First-principles data

crystal, method, volume [Å³/atom], experiment
tetragonal RhTi, r2SCAN, 15, volume 14.60 Å³/atom (diffraction)